{"formula": "sodium chloride", "case": "under biaxial strain of -1.5% in the (001) plane", "xc": "hybrid DFT (HSE06)", "calculated band-gap energy [eV]": 6.7, "experimental value": "unstrained NaCl (Fm-3m): band gap = 8.5 eV"}
{"formula": "PbCl2", "sg": "Fm-3m", "case": "on the lattice of BaCl2", "xc": "DFT-LDA", "calculated band-gap energy [eV]": 3.2, "experimental value": "unstrained PbCl2 (orthorhombic, Pnma): band gap = 4.88 eV (298 K)"}
{"formula": "AlSc₂N₃", "sg": "#139", "case": "+3% [001] uniaxial strain", "xc": "PBE0", "calculated band-gap energy [eV]": 2.1}
{"formula": "stishovite (SiO2)", "sg": "P42/mnm", "xc": "DFT-LDA", "calculated band-gap energy [eV]": 5.8, "experimental value": "optical gap = 8.75 eV (single crystal, 290 K, optical absorption threshold)"}
{"formula": "antifluorite sodium sulphide", "sg": "#225", "case": "under biaxial strain of +1% in the (001) plane", "xc": "GW (G₀W₀@PBEsol)", "calculated band-gap energy [eV]": 4.2}
{"formula": "Mg3Sb2", "sg": "P-3m1", "case": "at 2 GPa", "xc": "PBE0@PBE", "calculated band-gap energy [eV]": 1.1, "experimental value": "Mg3Sb2 (hexagonal, P-3m1) at ambient pressure: band gap = 0.82 eV"}
{"formula": "zinc blende beryllium telluride", "xc": "WC", "calculated band-gap energy [eV]": 1.8, "experimental value": "band gap = 2.8 eV"}
{"formula": "2H-tin disulfide", "case": "under biaxial strain of -2% in the (0001) plane", "xc": "r2SCAN+D3(BJ)", "calculated band-gap energy [eV]": 1.8, "experimental value": "unstrained SnS2 (P-3m1): band gap = 2.34 eV (indirect absorption edge at 5-300 K)"}
{"formula": "zinc blende beryllium selenide", "sg": "#216", "case": "+1.5% [111] uniaxial strain", "xc": "GW (G₀W₀@PBE)", "calculated band-gap energy [eV]": 3.7, "experimental value": "unstrained BeSe (adamantine, F-43m): band gap = 4.3 eV (300 K)"}
{"formula": "nickeline (nickel arsenide)", "case": "under biaxial strain of +1% in the (0001) plane", "xc": "revPBE", "calculated band-gap energy [eV]": 0.0, "experimental value": "unstrained NiAs (niccolite, P63/mmc): band gap = 0 eV (metallic, no gap)"}
{"formula": "zinc-blende InP", "sg": "F-43m", "xc": "hybrid DFT (HSE06)", "calculated band-gap energy [eV]": 1.3, "experimental value": "band gap = 1.3 eV (p-type)"}
{"formula": "YInN2", "sg": "R-3m", "xc": "DFT (PBE)", "calculated band-gap energy [eV]": 1.1}
{"formula": "HGaO2", "sg": "Pnnm", "case": "on the lattice of HAlO2", "xc": "DFT (PBEsol)", "calculated band-gap energy [eV]": 4.6, "experimental value": "HGaO2 (α, Pnma): optical gap = 5.27 eV (direct allowed transition, sol-gel dip-coated film on quartz, UV-VIS absorption)"}
{"formula": "Al₂PSb", "sg": "#156", "case": "at p = 2 GPa", "xc": "DFT (PBEsol)", "calculated band-gap energy [eV]": 0.3}
{"formula": "GaYN₂", "sg": "#115", "xc": "hybrid DFT (HSE06)", "calculated band-gap energy [eV]": 1.6}
{"formula": "LiZnN", "sg": "F-43m", "case": "at 10 GPa", "xc": "GW (G₀W₀@PBEsol)", "calculated band-gap energy [eV]": 2.0, "experimental value": "LiZnN (F-43m) at ambient pressure: band gap = 1.98 eV (photoacoustic spectroscopy)"}
{"formula": "SnSi₇", "sg": "#121", "case": "in the unit cell of GeSi₇", "xc": "DFT (PBEsol)", "calculated band-gap energy [eV]": 0.2}
{"formula": "AlGa₂P₂Sb", "sg": "#119", "xc": "HSE06@PBE", "calculated band-gap energy [eV]": 1.2}
{"formula": "AlSc₂YN₄", "sg": "#65", "xc": "DFT-LDA", "remark": "doubtful: the gap is so narrow that the bands may be crossed or inverted", "calculated band-gap energy [eV]": 0.1}
{"formula": "B1 strontium selenide", "case": "at p = 2 GPa", "xc": "PBEsol0", "calculated band-gap energy [eV]": 3.9, "experimental value": "SrSe (NaCl type, Fm-3m) at ambient pressure: optical gap = 3.73 eV (300 K, absorption edge)"}
{"formula": "FeVSb", "sg": "#216", "case": "at p = 6 GPa", "xc": "GW (G₀W₀@PBE)", "calculated band-gap energy [eV]": 0.5}
{"formula": "gallium arsenide", "xc": "HSE06@PBE", "calculated band-gap energy [eV]": 1.3, "experimental value": "band gap = 1.42 eV (zincblende, 298 K)"}
{"formula": "B6P", "sg": "R-3m", "case": "+1.2% biaxial strain in the (0001) plane", "xc": "vdW-DF-C09", "calculated band-gap energy [eV]": 2.4, "experimental value": "unstrained B6P (R-3m): band gap = 3.3 eV (300 K, indirect)"}
{"formula": "antifluorite potassium sulphide", "xc": "HSE06@PBE", "calculated band-gap energy [eV]": 3.4}
{"formula": "Al₃NAs₂", "sg": "#119", "xc": "DFT (PBEsol)", "calculated band-gap energy [eV]": 0.2}
{"formula": "Hf₂CP", "sg": "#160", "xc": "DFT (r2SCAN)", "calculated band-gap energy [eV]": 0.0}
{"formula": "calcium tungstate", "sg": "#88", "xc": "DFT (PBEsol)", "calculated band-gap energy [eV]": 4.0}
{"formula": "Al₄As₃Sb", "sg": "#121", "xc": "DFT-LDA", "calculated band-gap energy [eV]": 1.0}
{"formula": "c-boron arsenide", "case": "under biaxial strain of -1.5% in the (001) plane", "xc": "PBE+D4", "calculated band-gap energy [eV]": 1.0, "experimental value": "unstrained BAs (cubic (zinc blende), F-43m): band gap = 1.82 eV (single crystal, 300 K, UV-visible absorption)"}
{"formula": "Li₈ICl₇", "sg": "#225", "xc": "PBE0@PBE", "calculated band-gap energy [eV]": 6.9}
{"formula": "antifluorite magnesium silicide", "xc": "DFT (PBEsol)", "remark": "doubtful: the gap is so narrow that the bands may be crossed or inverted", "calculated band-gap energy [eV]": 0.1, "experimental value": "band gap = 0.77 eV (cubic)"}
{"formula": "Cd2ZnSe3", "sg": "I-4m2", "xc": "DFT (r2SCAN)", "calculated band-gap energy [eV]": 1.2, "experimental value": "Cd2ZnSe3 (alloy, P63mc): band gap = 1.99 eV (295 K, photoluminescence)"}